DFT results

[r²SCAN] rocksalt lutetium monosulfide: formation energy = -2.06 eV atom⁻¹; vs experimental value: formation enthalpy -416.6 kJ/mol (powder, 298 K, Knudsen effusion mass spectrometry with Gibbs-Duhem integration)
[r²SCAN, with independent particles] PtB in P-3m1: thin-film extinction coefficient (k) at λ = 193 nm = 1.84, refractive index n of the film at 193 nm = 2.02
[HSE06] TeO2 (tellurium dioxide) in No. 46: ε(0) = 16.1; vs experimental value: TeO2 (P41212): static permittivity 23.44 (single crystal)
[r²SCAN+U] Ni6 O8 Si1(100) in No. 225: surface energy σ = 1.10 J/m²
[Meep, on r²SCAN+U] Cu1 O4 Pd1 Pt2 in No. 10, gap: HSE06, wavelength: 365, period: 100, width: 30, height: 150: ER of the wire-grid polarizer (WGP) at 365 nm = 15.1 dB, transmission of the wire grid at 365 nm = 72 %
[r²SCAN] Tl2Sb2O(AsO4)2 in P21/c: bulk elastic modulus = 15 GPa
[r²SCAN, for one domain at 0 K] Al3 Mg3 N5 in No. 160: abs(d_33) = 3.6 pC/N
[r²SCAN] As1 O3 Y1 in No. 14: ρ_calc = 5.17 g/cm^3, decomposition energy (negative if stable) = 91 meV/atom, cohesion energy = 5.67 eV atom⁻¹
[r²SCANh] Mg1 Mo2 N6 W1 in No. 160: formation energy = -0.65 eV atom⁻¹
[HSE06] InGa3As4 in I-42m: calculated bandgap = 1.08 eV; vs experimental value: In0.25Ga0.75As (alloy, F-43m): band gap 1.18 eV (film, strained on GaAs, optical measurement)
[r²SCAN] Pr4W8Si8C3 in P4/mmm, (102) surface: surface energy σ = 1.85 J/m²
[HSE06] Be1 Cd1 S2 in No. 122: formation energy = -0.94 eV atom⁻¹